First-principles data

PbCd2F6 (space group I4/mmm) by DFT (PBE) → a-axis length 3.962 Å, length of lattice vector c 17.14 Å, calculated density 6.740 g/cm³, mean nearest-neighbour distance 2.413 Å, shortest Pb–neighbor distance in the first coordination shell 2.538 Å, distance from lead to the furthest atom in its first coordination sphere 2.538 Å
SnPtS4 (space group P3m1) by r²SCAN+D3(BJ) → a-axis length 3.594 Å, length of lattice vector c 11.28 Å, calculated density 5.817 g/cm³, mean nearest-neighbour distance 2.474 Å
ordered In0.5GaAl0.5O3 (space group R3), (0001) plane strained biaxially by +0.5% by DFT (PBE) → a-axis length 5.169 Å, length of lattice vector c 13.60 Å, calculated density 5.970 g/cm³, mean nearest-neighbour distance 1.958 Å, shortest O–neighbor distance in the first coordination shell 1.917 Å, distance from oxygen to the furthest atom in its first coordination sphere 2.297 Å
SrCr2As2 (space group I4/mmm) by DFT (PBE) → a-axis length 3.926 Å, length of lattice vector c 13.10 Å, calculated density 5.615 g/cm³, mean nearest-neighbour distance 2.647 Å, shortest Cr–neighbor distance in the first coordination shell 2.490 Å, distance from chromium to the furthest atom in its first coordination sphere 2.776 Å [observed: a = 3.918, c = 13.05 Å]
MgHgI4 (space group P-4m2) by PBE+D3(BJ) (remark: doubtful) → a-axis length 4.360 Å
barium iron niobate (Ba2FeNbO6) (space group Amm2), spin polarization neglected by DFT (PBE) → a-axis length 7.969 Å, cell length b 5.719 Å, length of lattice vector c 5.719 Å, calculated density 6.618 g/cm³, mean nearest-neighbour distance 2.143 Å
FeCoNi2B2 (space group Fmm2), -2.4% uniaxial strain along [010] by DFT (PBEsol) → a-axis length 4.201 Å, cell length b 6.869 Å, length of lattice vector c 7.013 Å, calculated density 8.331 g/cm³, mean nearest-neighbour distance 2.103 Å, shortest Co–neighbor distance in the first coordination shell 2.095 Å
Tm2V6Mn2Fe9 (space group R-3m) by DFT (PBE) → a-axis length 8.668 Å, length of lattice vector c 11.74 Å
ordered MgS0.5Te0.5 (space group P3m1), (11-20) plane strained biaxially by +1% by DFT (PBEsol) → a-axis length 4.299 Å, length of lattice vector c 7.005 Å, calculated density 3.116 g/cm³, mean nearest-neighbour distance 2.540 Å, shortest Te–neighbor distance in the first coordination shell 2.720 Å, distance from tellurium to the furthest atom in its first coordination sphere 2.807 Å
LaPd2P2 (space group I4/mmm), (001) plane strained biaxially by +2.4% by DFT (PBEsol) → a-axis length 4.256 Å, length of lattice vector c 9.643 Å, calculated density 7.865 g/cm³, mean nearest-neighbour distance 2.538 Å, shortest Pd–neighbor distance in the first coordination shell 2.486 Å, distance from palladium to the furthest atom in its first coordination sphere 2.486 Å [observed: unstrained LaPd2P2 (I4/mmm): a = 4.188, c = 9.857 Å]
MoRuN2 (space group P6_3/mmc) by DFT (r2SCAN) → a-axis length 2.878 Å, length of lattice vector c 11.10 Å, calculated density 9.392 g/cm³, mean nearest-neighbour distance 2.144 Å
SD-Li2PNO2 by DFT (PBEsol) → a-axis length 9.031 Å, cell length b 5.399 Å, length of lattice vector c 4.702 Å, calculated density 2.632 g/cm³, mean nearest-neighbour distance 1.701 Å, shortest P–neighbor distance in the first coordination shell 1.558 Å [observed: a = 9.069, b = 5.4, c = 4.686 Å (powder X-ray diffraction, on the paper's own axes)]
ordered Hf0.5Ti0.5CrN2 (space group P2/m) by DFT (PBEsol) → a-axis length 4.986 Å, cell length b 3.055 Å, length of lattice vector c 5.275 Å, calculated density 8.536 g/cm³, mean nearest-neighbour distance 2.084 Å, conventional unit-cell parameter β 110.7 deg
CaHfCo5Ni5 (space group Cmm2), -3.6% uniaxial deformation along [010] by DFT (LDA) → a-axis length 4.766 Å, cell length b 7.817 Å, length of lattice vector c 7.764 Å, calculated density 9.262 g/cm³, mean nearest-neighbour distance 2.353 Å, shortest Hf–neighbor distance in the first coordination shell 2.537 Å
Mg3GeO4 (space group Cm) by rev-vdW-DF2 → a-axis length 4.284 Å, cell length b 4.220 Å, length of lattice vector c 9.798 Å, calculated density 4.005 g/cm³, mean nearest-neighbour distance 2.019 Å, conventional unit-cell parameter β 101.2 deg
D023 hafnium trialuminide (space group I4/mmm), (110) plane strained biaxially by +2% by DFT (r2SCAN) → a-axis length 4.000 Å, length of lattice vector c 17.40 Å, calculated density 6.191 g/cm³, mean nearest-neighbour distance 2.792 Å, shortest Al–neighbor distance in the first coordination shell 2.791 Å, distance from aluminum to the furthest atom in its first coordination sphere 3.025 Å [observed: unstrained HfAl3 (I4/mmm): density = 6.31 g/cm³ (X-ray); unstrained HfAl3 (ZrAl3 type, I4/mmm): a = 3.989, c = 17.156 Å]